[r2SCAN] Ta2NbW3Mo6 in Immm: cell length a = 4.508 Å, length of lattice vector b = 6.370 Å, lattice parameter c = 13.51 Å, ρ = 13.54 g/cm^3, average nearest-neighbor distance = 2.755 Å, smallest interatomic separation = 2.752 Å
[r2SCAN] pyrochlore-type In2Si2O7: cell length a = 9.442 Å, ρ = 6.278 g/cm^3, average nearest-neighbor distance = 1.865 Å, mean separation ⟨d⟩ between indium and its 2 closest neighbors = 2.044 Å; vs lab value: a = 9.413 Å (powder, X-ray diffraction); In2Si2O7 (C2/m): density = 5112 kg/m³
[r2SCAN+D3(BJ)] HfPd2Te6 in P-3m1, Se substituting for Te (site 2 of 3), 1 in 24: cell length a = 4.004 Å, lattice parameter c = 17.32 Å, ⟨dNN⟩ (dopant site, 3-fold coordination) = 2.588 Å, ΔV_atom/V_atom = -0.883 %
[r2SCAN] delafossite YCuO2 in R-3m, Ta substituting for Y, 1 in 7: cell length a = 3.500 Å, lattice parameter c = 16.94 Å, ⟨dNN⟩ (dopant site, 6-fold coordination) = 2.095 Å, ΔV_atom/V_atom = -2.373 %
[r2SCAN] Al8 Mo3 in #12, silicon-on-aluminum substitution (Si_Al) (site 2 of 4), 1 in 24: cell length a = 9.135 Å, length of lattice vector b = 3.637 Å, lattice parameter c = 10.01 Å, ⟨dNN⟩ (dopant site, 12-fold coordination) = 2.743 Å, ΔV_atom/V_atom = -0.519 %
[r2SCAN] Au1 In2 Pd2 Zn1 in #8: cell length a = 7.805 Å, length of lattice vector b = 4.515 Å, lattice parameter c = 5.857 Å, ρ = 11.34 g/cm^3, average nearest-neighbor distance = 2.720 Å, mean separation ⟨d⟩ between zinc and its 14 closest neighbors = 3.030 Å
[r2SCAN] Au4 Cu2 Sr3 in #12, manganese-on-copper substitution (Mn_Cu), 1 in 6: cell length a = 11.41 Å, length of lattice vector b = 4.548 Å, lattice parameter c = 8.936 Å, ⟨dNN⟩ (dopant site, 3-fold coordination) = 2.581 Å, ΔV_atom/V_atom = 0.899 %
[r2SCAN] Ge2 La1 Ni1 Pd1 in #129: cell length a = 4.269 Å, lattice parameter c = 9.906 Å, ρ = 8.264 g/cm^3, average nearest-neighbor distance = 2.593 Å, smallest interatomic separation = 2.391 Å
[r2SCAN] Cu1 Mo1 Zr2 in #225, vanadium-on-molybdenum substitution, 1 in 8: cell length a = 6.601 Å, ⟨dNN⟩ (dopant site, 8-fold coordination) = 2.904 Å, ΔV_atom/V_atom = 0.226 %
[HSE06] Cs2VF4 in I4/mmm (remark: not the ground state): cell length a = 4.289 Å, lattice parameter c = 14.90 Å, ρ = 4.758 g/cm^3, average nearest-neighbor distance = 2.372 Å, smallest interatomic separation = 2.082 Å
[r2SCAN] BaMgCuAs2 in I-4m2, Ca substituting for Mg, 1 in 5: cell length a = 4.295 Å, lattice parameter c = 12.77 Å, ⟨dNN⟩ (dopant site, 4-fold coordination) = 2.746 Å, ΔV_atom/V_atom = 2.183 %
[r2SCAN] NbO-type WN: cell length a = 4.101 Å, ρ = 14.29 g/cm^3, average nearest-neighbor distance = 2.050 Å, smallest interatomic separation = 2.050 Å; vs lab value: WN (hexagonal, P-6m2): density = 15940 kg/m³, or 15.94 g/cm³
[r2SCAN] B3 Ca1 N6 Sr4 in #229, oxygen-on-nitrogen substitution (O_N), 1 in 12: cell length a = 7.572 Å, d_avg (doped site to nearest atom) = 1.502 Å, ΔV_atom/V_atom = -1.671 %
[r2SCAN+rVV10] HfS3 in P21/m, Co substituting for Hf, 1 in 8: cell length a = 5.078 Å, length of lattice vector b = 3.599 Å, lattice parameter c = 9.013 Å, ⟨dNN⟩ (dopant site, 8-fold coordination) = 2.647 Å, ΔV_atom/V_atom = -0.088 %
[r2SCAN] La2 Ni3 Ru1 in #166, yttrium-on-lanthanum substitution (Y_La), 1 in 8: cell length a = 5.136 Å, lattice parameter c = 13.11 Å, ⟨dNN⟩ (dopant site, 16-fold coordination) = 3.059 Å, ΔV_atom/V_atom = -0.715 %
[r2SCAN] C8 Mo1 Si7 in #119, bismuth-on-silicon substitution (Bi_Si) (site 2 of 2), 1 in 14: cell length a = 6.337 Å, lattice parameter c = 8.955 Å, ⟨dNN⟩ (dopant site, 4-fold coordination) = 2.176 Å, ΔV_atom/V_atom = 3.705 %